Task: estimate the r²SCAN result for Pt3Zn2Al (space group P-3m1).
Answer: V/N 14.2 A^3/atom

Task: estimate the r²SCAN+rVV10 result for C₁₃H₁₃N₅O (space group No. 2).
Answer: V/N 8.6 A^3/atom

Q: What does r²SCAN give for Mg₄Ag₅In (space group No. 123)?
A: The V/N is 18.4 A^3/atom.

Q: What does r²SCAN give for K₂Pd(NO₃)₄ (space group No. 14)?
A: The V/N is 15.5 A^3/atom.
Experimentally, it has a volume of 15.27 Å³/atom (diffraction).

Q: What does r²SCAN give for CrPd₆Bi (space group No. 123)?
A: The V/N is 16.0 A^3/atom.

Q: What does r²SCAN+rVV10 give for K₂U₂PuTe₆ (space group No. 12)?
A: The V/N is 38.8 A^3/atom.

Q: What does r²SCAN+U give for BaVF5 (space group P212121)?
A: The V/N is 14.3 A^3/atom.

Task: estimate the r²SCAN+rVV10 result for NpIBr₃ (space group No. 51).
Answer: V/N 36.8 A^3/atom

Q: What does r²SCAN+rVV10 give for AsTe (space group No. 164)?
A: The V/N is 26.7 A^3/atom.

Q: What does r²SCAN+rVV10 give for PbIrCl6 (space group P-1)?
A: The V/N is 24.9 A^3/atom.

Q: What does r²SCAN give for TlDy2CuS4 (space group Cmcm)?
A: The V/N is 22.9 A^3/atom.

Q: What does r²SCAN give for URh₅Zn₂ (space group No. 139)?
A: The V/N is 14.6 A^3/atom.

Q: What does r²SCAN+rVV10 give for C10H8ClN3O4 (space group P21)?
A: The V/N is 10.2 A^3/atom.

Task: estimate the r²SCAN result for Co₃Si (space group No. 221).
Answer: V/N 10.9 A^3/atom

Task: estimate the r²SCAN result for Sr₃Cu₂O₄F₂ (space group No. 139).
Answer: V/N 13.8 A^3/atom

Task: estimate the r²SCAN+rVV10 result for ZnBeTe2 (space group P3m1).
Answer: V/N 25.2 A^3/atom

Q: What does r²SCAN give for Sr₂CaAlO₄F (space group No. 69)?
A: The V/N is 13.4 A^3/atom.

Task: estimate the r²SCAN result for CsCl-type VMn.
Answer: V/N 13.2 A^3/atom
Experiment gives it a volume of 12.19 Å³/atom (diffraction).

Q: What does r²SCAN give for rubidium triborate (RbB₃O₅) (space group No. 19)?
A: The V/N is 12.8 A^3/atom.
In experiments on it, the volume is 12.39 Å³/atom (diffraction).

Task: estimate the r²SCAN result for Ca2LaAg (space group Cmcm).
Answer: V/N 34.3 A^3/atom

Q: What does r²SCAN+rVV10 give for CsNaB₂Cl₈ (space group No. 147)?
A: The V/N is 24.4 A^3/atom.

Task: estimate the r²SCAN+rVV10 result for C₁₆H₁₈ClNO₂S (space group No. 2).
Answer: V/N 9.6 A^3/atom

Q: What does r²SCAN give for Fe₃PtP₄ (space group No. 6)?
A: The V/N is 12.2 A^3/atom.

Task: estimate the r²SCAN result for ZrCo₂Ni (space group No. 123).
Answer: V/N 13.0 A^3/atom

Q: What does r²SCAN+U give for K2PuF6 (space group Immm)?
A: The V/N is 16.8 A^3/atom.

Q: What does r²SCAN give for Co3Zn2 (space group R-3m)?
A: The V/N is 11.8 A^3/atom.

Q: What does r²SCAN+rVV10 give for C₈H₁₂N₂O₃ (space group No. 2)?
A: The V/N is 8.4 A^3/atom.

Task: estimate the r²SCAN result for Y2ScZrP4 (space group P2/m).
Answer: V/N 20.6 A^3/atom

Q: What does r²SCAN give for CaLaCuS₃ (space group No. 62)?
A: The V/N is 21.3 A^3/atom.

Task: estimate the r²SCAN result for YRh₂In (space group No. 123).
Answer: V/N 17.9 A^3/atom

Q: What does r²SCAN give for CoPdPt₄ (space group No. 123)?
A: The V/N is 14.6 A^3/atom.

Task: estimate the r²SCAN result for Ba₂PdSbO₆ (space group No. 225).
Answer: V/N 13.8 A^3/atom